Computed values

DFT-PBEsol run on W6Mo (space group C2/m), (110) surface, 4.3 Å film finished: specific surface energy = 3.63 J/m^2
optB88-vdW run on TiSeS (space group P-3m1) finished: D(E) averaged from about 0.4 eV below to about 0.4 eV above E_F = 0.271 states/eV per atom
DFT-HSE06 run on tin titanium oxide SnTi2O6 (space group C2), neutral interstitial lithium atom, 36-atom supercell finished: computed widest gap in the density of states around E_F = 3.605 eV, computed highest occupied to lowest unoccupied eigenvalue gap = 1.246 eV, total magnetic moment per cell = 1 Bohr magnetons, largest atomic spin magnetic moment = 0.106 Bohr magnetons
HSEsol run on chalcopyrite magnesium silicon arsenide, (110) facet, slab thickness = 8.4 Å finished: computed VBM–CBM gap = 1.49 eV [experimental value: bulk MgSiAs2 (I-42d): band gap 1.83 eV]
DFT-PBE run on cesium rubidium gallium sulfide CsRbGa2S4 (space group C2) finished: mixing energy relative to CsGaS2 and RbGaS2 in the C2/c structure = 3.685 meV/atom
PBE+U run on hafnium titanate (space group P21), (100) facet, slab thickness = 4.9 Å finished: computed VBM–CBM gap = 2.84 eV [experimental value: HfTiO4 (orthorhombic, Pbcn): optical gap 3.42 eV (nanostructure, nanocrystalline sputtered film, allowed indirect transition, optical transmission)]
PBE+D3(BJ) run on zirconium nitride bromide (space group Pmmn), nanosheet, N = 3 layers finished: hole conductivity effective mass (directional harmonic mean) = 0.493 m_0
SevenNet-l3i5 (machine-learned potential) run on titanium nickel silicide TiNiSi (space group F-43m) finished: lowest optical-branch frequency at the BZ center (negative for an imaginary mode) = 282.0 cm^-1
DFT (LDA) run on Fe2Ni intermetallic (space group P-3m1) finished: average v_F = 2.547 10⁵ m/s, largest atomic spin magnetic moment = 2.142 Bohr magnetons
WC run on cubic V4GaS8, (001) facet, slab thickness = 4.8 Å finished: magnetic moment per atom = 0.23 μB per atom
DFT-HSE06 run on Al2SeS (space group P-6m2), neutral S vacancy, 32-atom cell finished: computed widest gap in the density of states around E_F = 1.237 eV, computed highest occupied to lowest unoccupied eigenvalue gap = 1.237 eV
CHGNet 0.3.0 (machine-learned potential) run on L10 NiFe (space group P4/mmm), (101) surface, 16.5 Å film finished: specific surface energy = 1.08 J/m^2
DFT-PBEsol run on titanium tungsten nickel germanide TiW2NiGe8 (space group Pm) finished: formation energy = -0.12 eV per atom
MACE-MPA-0 (machine-learned potential) run on Hf4N3 (space group I4/mmm), (100) surface, 9.0 Å film finished: specific surface energy = 1.62 J/m^2
DFT-PBE run on manganese thiogallate (space group I-4), neutral gallium vacancy defect (site 1 of 2), 35-atom supercell finished: avg. 1NN radial relaxation around the defect (+ outward, − inward) = 0.109 angstrom, max. displacement of host atoms = 0.134 angstrom
HSE03 run on Nb4CrN5 (space group I4/mmm), (001) surface, 11.0 Å film (remark: not the ground state) finished: magnetic moment per atom = 0.28 μB per atom
DFT-PBE run on SnSi5 (space group Imm2) (remark: doubtful: it includes the strain energy of another functional's geometry) finished: formation energy = 0.08 eV per atom
SCAN run on zinc blende aluminum arsenide (space group F-43m), (110) facet, slab thickness = 10.1 Å (remark: doubtful: it includes the strain energy of another functional's geometry) finished: specific surface energy = 0.88 J/m^2
DFT-PBEsol run on hafnium tungsten carbide Hf4WC5 (space group Immm) finished: formation energy = -0.79 eV per atom
DFT-PBE run on In2SeS (space group Pmn21) finished: incompressibility = 18 GPa
DFT-PBEsol run on half-Heusler YAuSn, (110) facet, slab thickness = 7.0 Å finished: specific surface energy = 1.39 J/m^2
DFT-PBE run on iron gallium arsenide Fe2GaAs (space group P21) (remark: doubtful: it includes the strain energy of another functional's geometry) finished: formation energy = -0.01 eV per atom
DFT-PBEsol run on ZnGa2S2Se2 (space group Cmm2), neutral interstitial hydrogen atom, 28-atom supercell, referenced to the pure elements (remark: doubtful: it includes the strain energy of another functional's geometry) finished: ΔE_f = 1.71 eV
SevenNet-0 (machine-learned potential) run on MnPd2Li intermetallic (space group Fm-3m), (110) facet, slab thickness = 4.3 Å finished: specific surface energy = 0.99 J/m^2